Ca2Ni3Ga in R-3m
functional: SevenNet-l3i5 (machine-learned potential)
ΔHf: -0.34 eV per atom

6H-SiC, +5.4% shear strain between [11-20] and [1-100]
functional: PBEsol
calculated band-gap energy: 1.38 eV
measured: unstrained SiC (6H, P63mc): band gap = 3.02 eV (0 K, indirect)

tetragonal europium platinum germanide EuPtGe3 in I4mm
functional: LDA (VWN)
maximum spin magnetic moment on a single atom: 6.692 μ_B

orthorhombic Mg2ScIn3 intermetallic in Cmmm
functional: MACE-MPA-0 (machine-learned potential)
ΔHf: -0.25 eV per atom

trigonal zirconium titanium vanadium sulfide Zr2TiVS8 in P-3m1
functional: SevenNet-0+D3(BJ) (machine-learned potential)
lowest Γ-point phonon frequency excluding acoustic modes (imaginary reported as negative): 21.50 cm⁻¹

rhombohedral Zn7S5SeTe in R3m, +1% uniaxial strain along [0001]
functional: HSE06
average volume per atom: 21.7 A^3/atom

tetragonal AlTaNi2 intermetallic in P4/mmm
functional: HSE06
C13: 152.9 GPa
C33: 298.3 GPa
C44: 127.8 GPa
Hill-averaged Poisson ratio: 0.329
polycrystalline longitudinal sound velocity: 5.330 km s⁻¹
S-wave velocity of the polycrystalline material: 2.689 km s⁻¹

tetragonal Nb3Cr intermetallic in P4/mmm
functional: optB88-vdW
remark: doubtful: it includes the strain energy of another functional's geometry
energy relative to the C2/m phase: -16.54 meV atom⁻¹

monoclinic lithium vanadium oxide Li3VO4 in P2/c
functional: HSE06
calculated band-gap energy: 3.75 eV
measured: Li3VO4 (Pmn21): optical gap = 3.87 eV (single crystal, UV-visible transmission edge)

cubic Ti2MnFe intermetallic in Fm-3m
functional: PBEsol
average volume per atom: 12.5 A^3/atom

SrPb2Te2Se in Immm
functional: PBEsol
ΔHf: -0.88 eV per atom

monoclinic Pd3AuIn5Sn3 intermetallic in Cm, on the lattice of Cu3AuIn5Sn3
functional: r2SCAN
mean density of states in a window of roughly ±0.4 eV centred on EF: 0.325 states/eV per atom

orthorhombic Sn3SiC in Ima2, at 1 GPa
functional: PBEsol
average volume per atom: 19.9 A^3/atom

trigonal titanium yttrium nitride Ti6Y2N in P-3m1, at 4.5 GPa
functional: r2SCAN
calculated band-gap energy: 0.00 eV

monoclinic Mg2AgGaTe3Se in Cm
functional: LDA
hole conductivity effective mass (directional harmonic mean): 0.292 mₑ

TaPt2Al3 in P4/mmm
functional: PET-OMat-S (machine-learned potential)
polycrystalline shear modulus in the Voigt-Reuss-Hill approximation: 42.17 GPa
isotropic Young's modulus in the Voigt–Reuss–Hill (VRH) scheme: 116.8 GPa
C11: 207.7 GPa
C12: 139.8 GPa
C13: 162.2 GPa
C33: 187.7 GPa

tetragonal ordered Cd0.25Zn0.75Se in I-42m
functional: PET-MAD-S 1.6 (machine-learned potential)
polycrystalline shear modulus in the Voigt-Reuss-Hill approximation: 25.37 GPa
isotropic Young's modulus in the Voigt–Reuss–Hill (VRH) scheme: 66.30 GPa
C11: 79.10 GPa
C12: 46.24 GPa
C13: 46.52 GPa
C33: 78.18 GPa

cubic LiErNiSn intermetallic in F-43m
functional: HSE06
maximum spin magnetic moment on a single atom: 2.984 μ_B

orthorhombic C2F3N in Cmc21, at 3 GPa
functional: r2SCAN+D3(BJ)
average volume per atom: 11.8 A^3/atom

monoclinic Sm2MnIr2 intermetallic in C2/m
functional: HSE06
net magnetic moment μ: 2.17 μB per atom

Sn2LaTaO6 in R-3
functional: PBEsol
C13: 39.92 GPa
C33: 110.5 GPa
C44: 53.21 GPa
Hill-averaged Poisson ratio: 0.309
polycrystalline longitudinal sound velocity: 4.162 km s⁻¹
S-wave velocity of the polycrystalline material: 2.188 km s⁻¹

tetragonal Ba6SiGeO2 in P4/mmm
functional: r2SCAN
ΔHf: -1.44 eV per atom

NbS2, sheet, +2% uniaxial strain in its plane, at right angles to a shortest lattice vector
functional: r2SCAN
remark: without LO-TO splitting
highest phonon wavenumber at q = 0 (without LO–TO splitting): 399 cm⁻¹

tetragonal ScPt2Hg intermetallic in P4/mmm
functional: HSE06
mean density of states in a window of roughly ±0.2 eV centred on EF: 0.330 states/eV per atom
mean carrier speed at the Fermi energy: 7.337 10⁵ m/s

TlZn2I5 in C2
functional: PBEsol
remark: doubtful
hole conductivity effective mass (directional harmonic mean): 0.862 mₑ

trigonal calcium lead oxide Ca2PbO3 in P-3m1
functional: r2SCAN
average volume per atom: 15.1 A^3/atom

orthorhombic LuCo intermetallic in Cmcm
functional: MS-PBEl
ΔHf: -0.16 eV per atom

tetragonal HfCdMg2 intermetallic in P4/mmm, on the lattice of TiCdMg2
functional: HSE12+SOC
mean density of states in a window of roughly ±0.2 eV centred on EF: 0.383 states/eV per atom
mean carrier speed at the Fermi energy: 6.801 10⁵ m/s

orthorhombic NbRu4Al3 intermetallic in Cmmm
functional: PET-MAD-S 1.6 (machine-learned potential)
polycrystalline shear modulus in the Voigt-Reuss-Hill approximation: 113.0 GPa
isotropic Young's modulus in the Voigt–Reuss–Hill (VRH) scheme: 285.9 GPa
Hill-averaged Poisson ratio: 0.265
polycrystalline longitudinal sound velocity: 6.406 km s⁻¹
S-wave velocity of the polycrystalline material: 3.624 km s⁻¹
Debye temperature (elastic): 498.5 K

tetragonal palladium nickel silicide PdNiSi in P4/nmm
functional: vdW-DF2
C33: 256.2 GPa
C44: 54.38 GPa
Hill-averaged Poisson ratio: 0.329
polycrystalline longitudinal sound velocity: 5.200 km s⁻¹
S-wave velocity of the polycrystalline material: 2.626 km s⁻¹
Debye temperature (elastic): 363.8 K

tetragonal ordered GaTe0.5S0.5 in P4/mmm
functional: AM05
remark: doubtful
mean carrier speed at the Fermi energy: 8.992 10⁵ m/s

trigonal Ti3S4Te2 in P-3m1, -2.25% biaxial strain in the (0001) plane, other dimensions held
functional: r2SCAN+D3(BJ)
mean density of states in a window of roughly ±0.2 eV centred on EF: 0.359 states/eV per atom
strain energy: 11.01 meV atom⁻¹
half-trace of the in-plane stress tensor (compression negative): -3.674 GPa